How well do first-principles methods describe ErCo2Ge2 (I4/mmm)?

Net moment
- calculated, r²SCAN: 0.521 μB/atom
- calculated, PBEsol: 0.495 μB/atom
- calculated, HSE06: 0.593 μB/atom
- calculated, HSE12s: 0.596 μB/atom
- expt.: 1.6 μB (saturation moment per atom, in a saturating field, in the basal plane, 1.85 K, SQUID magnetisation isotherm)

Lattice constant a
- calculated, PBEsol: 3.885 Å
- expt.: 3.95 Å (powder X-ray diffraction)

Lattice constant c
- calculated, PBEsol: 10.08 Å
- expt.: 10.01 Å (powder X-ray diffraction)